Computed values

Q: What does DFT (PBEsol) give for ordered Al₀.₅In₀.₅N (space group C2/m)?
A: The volume is 10.5 Å³ per atom.

Task: estimate the DFT (PBEsol) result for Cr1 Mo1 O6 (space group P4/mbm).
Answer: volume 12.0 Å³ per atom

Q: What does DFT (PBEsol) give for Be5 Zr1 (space group P6/mmm)?
A: The volume is 10.2 Å³ per atom.

Task: estimate the SevenNet-l3i5 (machine-learned potential) result for Al1 N3 Zr4 (space group P6₃/mmc).
Answer: volume 14.5 Å³ per atom

Task: estimate the SevenNet-l3i5 (machine-learned potential) result for C1 O1 Zr2 (space group R3̄m).
Answer: volume 12.9 Å³ per atom

Q: What does PET-OMat-S (machine-learned potential) give for HfGeTi2O8 (space group P422) (at 5 GPa)?
A: The volume is 9.9 Å³ per atom.

Task: estimate the DFT-LDA result for CdI2-type hafnium diselenide.
Answer: volume 23.3 Å³ per atom

Task: estimate the DFT-LDA result for Ge1 S1 Te3 (space group Cm).
Answer: volume 27.5 Å³ per atom

Task: estimate the r2SCAN+D3(BJ) result for Al3 As1 P2 (space group P3m1).
Answer: volume 21.1 Å³ per atom

Task: estimate the PBE+D3(BJ) result for ordered W₀.₅Mo₀.₅Te₂ (space group Pm).
Answer: volume 24.3 Å³ per atom

Q: What does PBE+D3(BJ) give for Pt3 S1 Se7 Zr1 (space group P3m1)?
A: The volume is 20.9 Å³ per atom.

When Te (P3121) is measured, the volume is 33.99 Å³/atom (diffraction).
Task: estimate the revPBE+D3(BJ) result for trigonal Te (space group P3121).
Answer: volume 30.9 Å³ per atom

Task: estimate the DFT (PBEsol) result for Be1 Co2 Ga1 (space group Fm3̄m).
Answer: volume 10.1 Å³ per atom

Task: estimate the PET-OMat-S (machine-learned potential) result for GeSi7 (space group R3m) (+3% uniaxial strain along [0001]).
Answer: volume 21.2 Å³ per atom

Measurements on K (Im-3m) find a volume of 72.23 Å³/atom (78 K, diffraction).
Task: estimate the DFT (PBEsol) result for K (space group Fm-3m).
Answer: volume 70.9 Å³ per atom

Task: estimate the PET-OMAD-S (machine-learned potential) result for Ir1 Mo4 Nb2 Pt1 (space group Pm) (+0.8% [010] uniaxial strain).
Answer: volume 15.7 Å³ per atom